With MACE-MPA-0 (machine-learned potential), we obtain for CsSbP$_{2}$O$_{8}$ (space group P-3) a cell volume per atom of 16 Å³/atom. As measured, it has a volume of 15.50 Å³/atom (293 K, diffraction). Calculations on Ge$_{3}$Si$_{5}$ (space group Amm2) with PET-OMAD-S (machine-learned potential) (remark: without LO-TO splitting) yield an ω$_{max}$(Γ) of 480 1/cm. With DFT (PBE), we obtain for rutile tungsten dioxide a formation energy per atom of -1.9 eV/atom. As measured, WO2 (P21/c) has a formation enthalpy of -563 kJ/mol (298 K). Calculations on Ni2Pb3O8 (space group C2) with DFT (r2SCAN) yield a net magnetization of 0.0 μB per atom. Calculations on a free-standing 2D crystal of tin(IV) selenide (strained +2.4% along both in-plane axes) with SevenNet-0+D3(BJ) (machine-learned potential) (remark: without LO-TO splitting) yield an ω$_{max}$(Γ) of 188 1/cm. With DFT (PBE), we obtain for BaCs$_{2}$Si$_{4}$ (space group Ima2) a cell volume per atom of 36 Å³/atom. Calculations on ReMoSe$_{4}$ (space group P-6m2) with DFT (r2SCAN) yield an electronic density of states near the Fermi level (within about 0.2 eV) of 0.530 states/eV per atom. With SevenNet-0+D3(BJ) (machine-learned potential), we obtain for magnesium sulphide (space group P6$_{3}$mc) a cell volume per atom of 22 Å³/atom. In the lab, MgS (Fm-3m) shows a volume of 17.61 Å³/atom (diffraction). With DFT (PBEsol), we obtain for GaAlP$_{2}$ (space group P-4m2) (-0.75% uniaxial strain parallel to [110]) a cell volume per atom of 20 Å³/atom. Calculations on In$_{2}$Ag$_{9}$Au (space group P4/mmm) with DFT-LDA (remark: doubtful) yield an electronic density of states near the Fermi level (within about 0.4 eV) of 0.249 states/eV per atom. Calculations on Nb$_{3}$CoS$_{6}$ (space group P6$_{3}$22) (-1.5% (0001) biaxial strain) with DFT (PBEsol) yield an a-axis length of 5.597 Å, a unit-cell parameter c of 11.52 Å, a theoretical density of 5.630 g cm⁻³, an average nearest-neighbor distance of 2.317 Å, a shortest S nearest-neighbour distance of 2.266 Å and a longest S bond length in the first coordination shell of 2.475 Å. Experiment gives unstrained Nb3CoS6 (P6322) a density of 5.14 g/cm³ (X-ray). Experiment gives unstrained Nb3CoS6 (ordered 2s-NbS2 superstructure, P6322) a = 5.768, c = 11.886 Å (X-ray powder diffraction). Calculations on thallium lead iodide (space group Cmcm) (strained +1.5% in shear between [001] and [100]) with DFT (PBE) yield a directionally averaged hole effective mass (harmonic mean) of 0.811 m0, an E$_{strained}$ − E$_{unstrained}$ of 0.148 meV atom⁻¹ and a shearing stress (τ) of 0.073 GPa. With DFT (r2SCAN), we obtain for phenacite-type germanium(IV) nitride (-0.8% uniaxial strain parallel to [0001]) a calculated minimum vertical band gap of 2.685 eV. Calculations on luberoite (Pt$_{5}$Se$_{4}$) (-1.5% (001) biaxial strain) with DFT (r2SCAN) yield an electronic density of states near the Fermi level (within about 0.4 eV) of 0.296 states/eV per atom, an E$_{strained}$ − E$_{unstrained}$ of 6.687 meV atom⁻¹ and a mean in-plane stress (negative in compression) of -3.863 GPa. Calculations on ZnMgO$_{2}$ (space group P4/mmm) (+0.75% (001) biaxial strain) with DFT (PBEsol) yield an E$_{strained}$ − E$_{unstrained}$ of 0.856 meV atom⁻¹ and a mean in-plane stress (negative in compression) of 2.087 GPa. Calculations on MoZrS$_{4}$ (space group P-6m2) (+1.5% uniaxial strain parallel to [11-20]) with RPBE (remark: doubtful) yield an electronic density of states near the Fermi level (within about 0.2 eV) of 0.168 states/eV per atom. With PW91, we obtain for Zn$_{2}$CdO$_{3}$ (space group Imm2) (remark: doubtful: it includes the strain energy of another functional's geometry) a formation energy per atom of -1.5 eV/atom. Calculations on Co$_{2}$Nb (space group Fd-3m) with PET-OMat-S (machine-learned potential) yield a cell volume per atom of 13 Å³/atom. As measured, it has a volume of 12.95 Å³/atom (diffraction). Calculations on Sn$_{3}$S$_{2}$Se (space group Immm) ((100) in-plane biaxial strain of -3%, no out-of-plane cell relaxation) with DFT (PBEsol) yield an E$_{strained}$ − E$_{unstrained}$ of 21.75 meV atom⁻¹ and a mean in-plane stress (negative in compression) of -4.777 GPa. With PBE+D4, we obtain for MgH$_{4}$ZnO$_{4}$ (space group P2/m) (+2.4% (100) biaxial strain) an E$_{strained}$ − E$_{unstrained}$ of 5.544 meV atom⁻¹ and a mean in-plane stress (negative in compression) of 4.327 GPa. Calculations on Sc2PCl3 (space group P4/mmm) with PET-MAD-S 1.6 (machine-learned potential) yield a frequency of the lowest Γ-point optical mode (negative values denote imaginary frequencies) of 71.28 1/cm. Calculations on PZT 50/50 (space group I4mm) with LAK yield a calculated electronic band gap of 2.8 eV. Calculations on Hf$_{7}$CN$_{6}$ (space group R-3m) (+1% (0001) biaxial strain) with DFT (r2SCAN) yield a cell volume per atom of 12 Å³/atom. Calculations on LiInW2O8 (space group P2) with DFT (PBEsol) (remark: doubtful) yield an average electron effective mass of 2.65 m0. Calculations on elpasolite cesium lithium yttrium chloride (space group Fm-3m) with DFT-LDA yield an ε(0) of 9. With RPBE, we obtain for rhombohedral antimony (remark: doubtful: the k-mesh, or the interpolation on it, may be too coarse) an electronic density of states near the Fermi level (within about 0.2 eV) of 0.070 states/eV per atom. With MACE-MPA-0 (machine-learned potential), we obtain for AgCu3OS (space group R3m) (remark: doubtful: it relaxed to a cell whose proportions differ from the given one's by over 8%) a formation energy per atom of -0.3 eV/atom. Calculations on RuMgP$_{2}$ (space group R3m) with DFT (PBE) yield an a-axis length of 3.824 Å, a unit-cell parameter c of 19.71 Å, a theoretical density of 3.738 g cm⁻³ and an average nearest-neighbor distance of 2.318 Å. With rVV10, we obtain for SnSTe (space group P-6m2) (fixed WSTe cell) an average nearest-neighbor distance of 2.806 Å and an avg. NN distance at the Sn site (6 neighbors) of 2.896 Å. Calculations on Cd3ZnS3Se (space group R3m) with DFT (PBEsol) yield a C$_{13}$ of 44.04 GPa, a C$_{33}$ of 101.6 GPa and a C$_{44}$ of 17.31 GPa. Calculations on antifluorite Mg2Sn (space group Fm-3m) with DFT (PBE) yield a frequency of the lowest Γ-point optical mode (negative values denote imaginary frequencies) of 183.7 1/cm. Calculations on Ga$_{4}$AlP$_{3}$As$_{2}$ (space group R3m) with PET-OMat-S (machine-learned potential) yield a frequency of the lowest Γ-point optical mode (negative values denote imaginary frequencies) of 46.04 1/cm.